DFT results

- monoclinic Ag₃Cu₃Sn₂ [Pm]: PET-OMAD-S (machine-learned potential) shear modulus (Hill average) 32.64 GPa, Young's modulus (Hill average) 88.59 GPa
- orthorhombic Ta₂Se₅ [Cmmm]: r2SCAN meta-GGA formation energy -0.5 eV/atom
- trigonal LaAlO₃ [P3m1]: WC (remark: doubtful: it includes the strain energy of another functional's geometry) formation energy -2.8 eV/atom; vs experimental value: LaAlO3 (perovskite, R-3c): formation enthalpy = -1801.6 kJ/mol (298 K)
- orthorhombic Na₃HfF₈ [Cmcm], biaxial ε∥ = -3%, (010) plane: DFT (PBE) volume 15 Å³/atom
- zinc-blende GaP [F-43m]: PET-OMat-S+D3(BJ) (machine-learned potential) bulk modulus 82 GPa; vs experimental value: bulk modulus = 88.7 GPa (zincblende)
- Pb4SSe2Te [R3m]: PET-OMat-S (machine-learned potential) lowest optical phonon at the zone centre (negative if imaginary) 18.39 cm⁻¹
- NbCoTe₂, atomically thin sheet, biaxial strain ε∥ = -1%: r2SCAN meta-GGA work function 4.5 eV
- tetragonal NdZnSbO [P4/nmm], biaxial ε∥ = -1.5%, (001) plane: DFT-LDA strain normal to the (001) plane 1.725 %
- calcite-type MnCO₃, ferromagnetic order: DFT (PBE) largest spin moment on one atom 4.429 μB; vs experimental value: MnCO3 (calcite, R-3c): ordered moment = 5 μB (for Mn)
- rhombohedral Al₄C₃, biaxial ε∥ = +3%, (112̄0) plane: DFT (PBEsol) lattice constant a 3.403 Å, lattice constant c 25.73 Å, density 2.843 g/cm³, mean distance to the nearest neighbour 1.995 Å, shortest distance from C to its first shell of neighbours 1.964 Å, longest distance from C to its first shell of neighbours 2.261 Å; vs experimental value: unstrained Al4C3 (D71, R-3m): density = 2.95 g/cm³; unstrained Al4C3 (R-3m): a = 3.338, c = 24.989 Å (X-ray diffraction)
- HfNbSeSTe2, sheet, +4.8% uniaxial strain in its plane, at right angles to a shortest lattice vector: MACE-MPA-0 (machine-learned potential) energy relative to the unstrained cell 12.74 meV/atom, uniaxial stress, positive in tension 2.113 N/m
- hexagonal YGa₂ [P6/mmm]: DFT-LDA lowest optical phonon at the zone centre (negative if imaginary) -27.62 cm⁻¹